Computed values

Crystal; Symmetry; Case; Method; Result; observed
ferroelectric LiNbO₃; -; ε_biax = -0.5% in the (0001) plane; r2SCAN; "cell parameter a 5.112 Å; c-axis lattice parameter 13.93 Å; theoretical density 4.674 g/cm^3; mean nearest-neighbor separation 1.909 Å; minimum first-shell coordination distance d_min of O 1.877 Å; first-shell O bond distance (max.) 2.233 Å"; "unstrained LiNbO3 (R3c): a = 5.147, c = 13.856 Å (hexagonal axes); unstrained LiNbO3 (trigonal 3m, R3c): density = 4.64 g/cm³ (single crystal)"
CoCu₅; Cmmm; -; r2SCAN; "cell parameter a 3.618 Å; unit cell dimension b 10.62 Å; c-axis lattice parameter 3.591 Å; theoretical density 9.063 g/cm^3; mean nearest-neighbor separation 2.522 Å"; -
GeSb2Se2Te2; R-3m; +2% biaxial strain in the (10-10) plane; r2SCAN; "cell parameter a 4.126 Å; c-axis lattice parameter 39.17 Å; theoretical density 6.182 g/cm^3; mean nearest-neighbor separation 2.900 Å; minimum first-shell coordination distance d_min of Se 2.805 Å; first-shell Se bond distance (max.) 3.173 Å"; -
ordered Ba₀.₇₅Sr₀.₂₅; I4/mmm; -; PBEsol; "cell parameter a 6.116 Å; c-axis lattice parameter 12.23 Å; theoretical density 3.628 g/cm^3; mean nearest-neighbor separation 4.324 Å"; -
cubic antiperovskite Sr₃NSb; -; -; r2SCAN; "cell parameter a 5.194 Å; theoretical density 4.723 g/cm^3; mean nearest-neighbor separation 2.812 Å; mean separation ⟨d⟩ between strontium and its 2 closest neighbors 2.597 Å"; a = 5.173 Å (cubic antiperovskite)
α-O; -; under 3 GPa pressure; HSE06+D3; "cell parameter a 5.447 Å; unit cell dimension b 3.096 Å; c-axis lattice parameter 3.987 Å; theoretical density 1.876 g/cm^3; minimum first-shell coordination distance d_min of O 1.208 Å; first-shell O bond distance (max.) 1.208 Å"; O2 (α, C2/m) at ambient pressure: density = 1538 kg/m³
Mo2CrMn3; R-3m; -; r2SCAN; "cell parameter a 4.738 Å; c-axis lattice parameter 11.41 Å; theoretical density 9.181 g/cm^3; mean nearest-neighbor separation 2.470 Å; minimum first-shell coordination distance d_min of Cr 2.342 Å; first-shell Cr bond distance (max.) 2.342 Å"; -
Ti₂CN; P-3m1; -; r2SCAN; "cell parameter a 3.028 Å; c-axis lattice parameter 14.82 Å; theoretical density 5.154 g/cm^3; mean nearest-neighbor separation 2.122 Å"; -
Na2PdH6; Fm-3m; -; r2SCAN; "cell parameter a 7.268 Å; theoretical density 2.741 g/cm^3; mean nearest-neighbor separation 1.835 Å; minimum first-shell coordination distance d_min of H 1.623 Å; first-shell H bond distance (max.) 1.623 Å"; -
Co₂InGe₂; C2/m; -; r2SCAN; "cell parameter a 7.497 Å; unit cell dimension b 4.329 Å; c-axis lattice parameter 4.641 Å; theoretical density 8.335 g/cm^3; mean nearest-neighbor separation 2.369 Å; mean separation ⟨d⟩ between indium and its 6 closest neighbors 2.593 Å"; -
CsBi₂F₇; Cmmm; uniaxially strained by +1.5% along [001]; HSE06; "cell parameter a 7.296 Å; unit cell dimension b 11.93 Å; c-axis lattice parameter 4.622 Å; theoretical density 5.645 g/cm^3; mean nearest-neighbor separation 2.409 Å; minimum first-shell coordination distance d_min of F 2.294 Å"; -
Mo₂Ag₂Cu; I4mm; uniaxially strained by +2.4% along [001]; r2SCAN; "cell parameter a 2.645 Å; c-axis lattice parameter 21.96 Å; theoretical density 10.19 g/cm^3; mean nearest-neighbor separation 2.645 Å; minimum first-shell coordination distance d_min of Cu 2.645 Å; first-shell Cu bond distance (max.) 2.776 Å"; -
Ga₄Al₂N₃P₃; C222; -; r2SCAN; "cell parameter a 4.975 Å; unit cell dimension b 14.87 Å; c-axis lattice parameter 4.942 Å; theoretical density 4.248 g/cm^3; mean nearest-neighbor separation 2.075 Å"; -
As; P-3m1; -; r2SCAN+D3(BJ); "cell parameter a 3.583 Å; c-axis lattice parameter 4.485 Å; theoretical density 4.990 g/cm^3; mean nearest-neighbor separation 2.477 Å; mean separation ⟨d⟩ between arsenic and its 3 closest neighbors 2.477 Å"; "As (P-3m1): a = 3.61 Å (film, 1 layer, low-energy electron diffraction); As (gray, R-3m): density = 5.78 g/cm³ (298 K)"
CsRbAuF₆; Cm; ε_biax = +3% in the (010) plane; r2SCAN; "cell parameter a 11.27 Å; unit cell dimension b 5.920 Å; theoretical density 5.201 g/cm^3; mean nearest-neighbor separation 2.227 Å; perpendicular strain ε⊥ along the (010) normal -1.874 %"; -
SrMgHfPt₂; F222; -; r2SCAN; "cell parameter a 6.181 Å; unit cell dimension b 6.192 Å; c-axis lattice parameter 11.74 Å; theoretical density 10.06 g/cm^3; mean nearest-neighbor separation 2.827 Å; mean separation ⟨d⟩ between hafnium and its 4 closest neighbors 2.689 Å"; -
TaWIr₆; P4/mmm; -; r2SCAN; "cell parameter a 5.496 Å; c-axis lattice parameter 3.881 Å; theoretical density 21.50 g/cm^3; mean nearest-neighbor separation 2.724 Å"; -
Ba₃ZnN₂O; P4/mmm; -; HSE06; "cell parameter a 4.097 Å; c-axis lattice parameter 9.191 Å; theoretical density 5.611 g/cm^3; mean nearest-neighbor separation 2.282 Å"; -
LaPbSbO₆; P312; ε_biax = +2% in the (11-20) plane; r2SCAN; "cell parameter a 5.526 Å; c-axis lattice parameter 5.284 Å; theoretical density 6.839 g/cm^3; mean nearest-neighbor separation 2.072 Å; minimum first-shell coordination distance d_min of Pb 2.158 Å; first-shell Pb bond distance (max.) 2.192 Å"; -
CaCuTeF; P4/nmm; ε_biax = +1.5% in the (001) plane; HSE06; "cell parameter a 4.146 Å; c-axis lattice parameter 9.025 Å; theoretical density 5.357 g/cm^3; mean nearest-neighbor separation 2.535 Å; minimum first-shell coordination distance d_min of Te 2.668 Å; first-shell Te bond distance (max.) 2.668 Å"; -
Ca₂Fe₂Ge₂C; C2/m; -; r2SCAN; "cell parameter a 10.67 Å; unit cell dimension b 4.004 Å; c-axis lattice parameter 7.002 Å; theoretical density 4.989 g/cm^3; mean nearest-neighbor separation 2.170 Å; lattice parameter β (conventional cell) 129.0 deg"; -
HgTe; P4₂/mnm; ε_biax = +0.5% in the (001) plane; r2SCAN; "cell parameter a 8.079 Å; c-axis lattice parameter 4.628 Å; theoretical density 7.216 g/cm^3; mean nearest-neighbor separation 2.816 Å; minimum first-shell coordination distance d_min of Te 2.816 Å; first-shell Te bond distance (max.) 2.905 Å"; unstrained HgTe (F-43m): density = 8.17 g/cm³
Cd₃Se₂Te; I-4m2; -; HSE06; "cell parameter a 4.450 Å; c-axis lattice parameter 18.80 Å; theoretical density 5.558 g/cm^3; mean nearest-neighbor separation 2.700 Å; mean separation ⟨d⟩ between selenium and its 4 closest neighbors 2.678 Å"; -
IrRhPt10; I4/mmm; at 1.5 GPa; r2SCAN; "cell parameter a 3.910 Å; c-axis lattice parameter 23.53 Å; theoretical density 20.74 g/cm^3; mean nearest-neighbor separation 2.740 Å; minimum first-shell coordination distance d_min of Rh 2.716 Å; first-shell Rh bond distance (max.) 2.765 Å"; -